{"compound": "tetragonal B2AsSb", "space_group": "P-4m2, #115", "method": "PBE+D4", "lowest optical phonon at the zone centre (negative if imaginary) [cm⁻¹]": 156.6}
{"compound": "tetragonal ordered Hf0.5Zr0.5O2", "space_group": "I41md, #109", "method": "GGA-PBE", "lowest optical phonon at the zone centre (negative if imaginary) [cm⁻¹]": 72.00}
{"compound": "AlB2-type vanadium diboride", "space_group": "P6/mmm, #191", "system": "-3% biaxial strain in the (0001) plane, other dimensions held", "method": "r²SCAN", "lowest optical phonon at the zone centre (negative if imaginary) [cm⁻¹]": 518.1}
{"compound": "cubic SnSiO3", "space_group": "Pm-3m, #221", "method": "revPBE", "lowest optical phonon at the zone centre (negative if imaginary) [cm⁻¹]": 83.66}
{"compound": "BaTiO2S", "space_group": "Pmm2", "system": "-2.4% biaxial strain in the (010) plane, other dimensions held", "method": "GGA-PBEsol", "lowest optical phonon at the zone centre (negative if imaginary) [cm⁻¹]": -61.64}
{"compound": "monoclinic ordered BeCdSe0.5Te1.5", "space_group": "C2, #5", "method": "r²SCAN", "lowest optical phonon at the zone centre (negative if imaginary) [cm⁻¹]": 52.14, "mean electronic relative permittivity": 7.136, "long-wavelength refractive index (mean over directions)": 2.671}
{"compound": "trigonal Ni2In3", "space_group": "P-3m1, #164", "system": "+2% biaxial strain in the (0001) plane", "method": "GGA-PBE", "lowest optical phonon at the zone centre (negative if imaginary) [cm⁻¹]": 96.07}
{"compound": "orthorhombic BaCa2Ti3O9", "space_group": "Cmmm, #65", "method": "GGA-PBE", "lowest optical phonon at the zone centre (negative if imaginary) [cm⁻¹]": -178.0}
{"compound": "orthorhombic zinc chloride", "space_group": "Pnnm, #58", "method": "GGA-PBEsol", "lowest optical phonon at the zone centre (negative if imaginary) [cm⁻¹]": 14.25, "mean electronic relative permittivity": 4.107, "long-wavelength refractive index (mean over directions)": 2.027, "observed": "ZnCl2 (phase not stated): refractive index 1.687 (at 589 nm, uniaxial)"}
{"compound": "TaS2", "system": "sheet", "method": "r²SCAN", "lowest optical phonon at the zone centre (negative if imaginary) [cm⁻¹]": 223.3}
{"compound": "orthorhombic NbMo", "space_group": "Cmmm, #65", "system": "+3% biaxial strain in the (100) plane, other dimensions held", "method": "GGA-PBE", "lowest optical phonon at the zone centre (negative if imaginary) [cm⁻¹]": 175.6}
{"compound": "monoclinic MnFe2Ni3", "space_group": "C2/m, #12", "method": "MEAM (force field)", "lowest optical phonon at the zone centre (negative if imaginary) [cm⁻¹]": 130.9}
{"compound": "hexagonal Ta3Al3C5", "space_group": "P63/mmc, #194", "method": "PET-MAD-S 1.6 (machine-learned potential)", "lowest optical phonon at the zone centre (negative if imaginary) [cm⁻¹]": -45.73}
{"compound": "rhombohedral InGaO3", "space_group": "R3c, #161", "system": "+3% biaxial strain in the (0001) plane", "method": "GGA-PBEsol", "lowest optical phonon at the zone centre (negative if imaginary) [cm⁻¹]": 127.4, "mean electronic relative permittivity": 5.145, "long-wavelength refractive index (mean over directions)": 2.268}
{"compound": "6H-zinc sulfide", "method": "SevenNet-l3i5+D3(BJ) (machine-learned potential)", "lowest optical phonon at the zone centre (negative if imaginary) [cm⁻¹]": 40.17}
{"compound": "cubic PtCu3", "space_group": "Pm-3m, #221", "system": "on the lattice of PtNi3", "method": "PET-OMat-S (machine-learned potential)", "lowest optical phonon at the zone centre (negative if imaginary) [cm⁻¹]": 151.2}
{"compound": "tetragonal ordered Mg0.5Cd0.25Zn0.25O", "space_group": "P4mm, #99", "method": "PW91", "lowest optical phonon at the zone centre (negative if imaginary) [cm⁻¹]": 88.99}
{"compound": "RuAl2", "space_group": "P-3m1", "method": "GGA-PBE", "remark": "doubtful: differences from other cells or methods may come from unequal k-meshes, smearings or other settings", "lowest optical phonon at the zone centre (negative if imaginary) [cm⁻¹]": 168.6}
{"compound": "4H-SiC", "space_group": "P63mc", "system": "-3% biaxial strain in the (0001) plane", "method": "GGA-PBE", "lowest optical phonon at the zone centre (negative if imaginary) [cm⁻¹]": 189.7, "mean electronic relative permittivity": 7.038, "long-wavelength refractive index (mean over directions)": 2.653, "birefringence (extraordinary less ordinary index)": 0.104, "observed": "SiC (4-layer polytype, P63mc): size of the birefringence 0.0543 (doped, at 584 nm, interference fringes in a prism); unstrained SiC (4H, P63mc): electronic permittivity 6.56 (in the basal plane), refractive index 2.7"}
{"compound": "rhombohedral Sn2BiTaO6", "space_group": "R-3, #148", "method": "SevenNet-0 (machine-learned potential)", "lowest optical phonon at the zone centre (negative if imaginary) [cm⁻¹]": -72.59}
{"compound": "cubic PtInAl", "space_group": "F-43m, #216", "system": "+2.4% biaxial strain in the (001) plane", "method": "GGA-PBEsol", "lowest optical phonon at the zone centre (negative if imaginary) [cm⁻¹]": 153.4}
{"compound": "hexagonal TiMo3N4", "space_group": "P-6m2, #187", "method": "GGA-PBEsol", "lowest optical phonon at the zone centre (negative if imaginary) [cm⁻¹]": 132.1}
{"compound": "double perovskite Cs2NaScCl6", "space_group": "Fm-3m", "method": "GGA-PBEsol", "lowest optical phonon at the zone centre (negative if imaginary) [cm⁻¹]": 34.12, "mean electronic relative permittivity": 3.026, "long-wavelength refractive index (mean over directions)": 1.740, "birefringence (extraordinary less ordinary index)": 0.000}
{"compound": "cubic Fe3Sn", "space_group": "Fm-3m, #225", "method": "GGA-PBE", "lowest optical phonon at the zone centre (negative if imaginary) [cm⁻¹]": 168.5}
{"compound": "hexagonal HfTiAl3C4", "space_group": "P-6m2, #187", "method": "PET-OMat-S (machine-learned potential)", "lowest optical phonon at the zone centre (negative if imaginary) [cm⁻¹]": 60.01}
{"compound": "Sr2PbSnO6", "space_group": "P4/mmm", "method": "MACE-MPA-0 (machine-learned potential)", "lowest optical phonon at the zone centre (negative if imaginary) [cm⁻¹]": -179.7}
{"compound": "trigonal ordered MgS0.5Se0.5", "space_group": "P3m1, #156", "method": "GGA-PBEsol", "lowest optical phonon at the zone centre (negative if imaginary) [cm⁻¹]": 69.49}
{"compound": "hexagonal KSr2AsBr2", "space_group": "P-6m2, #187", "method": "GGA-PBEsol", "lowest optical phonon at the zone centre (negative if imaginary) [cm⁻¹]": 44.38}
{"compound": "orthorhombic niobium pentoxide", "space_group": "Pmmn, #59", "system": "+2% uniaxial strain along [001]", "method": "GGA-PBEsol", "lowest optical phonon at the zone centre (negative if imaginary) [cm⁻¹]": 39.04}
{"compound": "monoclinic Ti2MoFe", "space_group": "P2/m, #10", "method": "MACE-MPA-0 (machine-learned potential)", "lowest optical phonon at the zone centre (negative if imaginary) [cm⁻¹]": 148.4}
{"compound": "2H delafossite silver indium oxide", "system": "-3% biaxial strain in the (0001) plane", "method": "GGA-PBE", "lowest optical phonon at the zone centre (negative if imaginary) [cm⁻¹]": 26.73}
{"compound": "orthorhombic Ni4Pd", "space_group": "Immm, #71", "method": "EAM (force field)", "lowest optical phonon at the zone centre (negative if imaginary) [cm⁻¹]": 93.97}